NaO4PdV (P4122) was studied in DFT-r2SCAN, where its average volume per atom equals 13.4 Å^3/atom.
Within DFT-r2SCAN, CoFe3Sc2 (Cmcm) is found to have an average volume per atom of 14.5 Å^3/atom.
Within r2SCAN+U, Ba3V2O8 (R-3m) is found to have an average volume per atom of 15.9 Å^3/atom. Measurements on it find a volume of 15.88 Å³/atom (diffraction).
Within DFT-r2SCAN, HgNbTa2 (P4/nmm) is found to have an average volume per atom of 18.8 Å^3/atom.
C3CrSc3 (Cmcm) was studied in DFT-r2SCAN, where its average volume per atom equals 13.4 Å^3/atom.
Within DFT-r2SCAN, Sc9Ti3N13 (R3) is found to have an average volume per atom of 11.3 Å^3/atom.
Within DFT-r2SCAN, Ag2As7Ga2In6Te3 (C2) is found to have an average volume per atom of 28.6 Å^3/atom.
Lu15O48TaTcW7 (P1) was studied in DFT-r2SCAN, where its average volume per atom equals 11.9 Å^3/atom.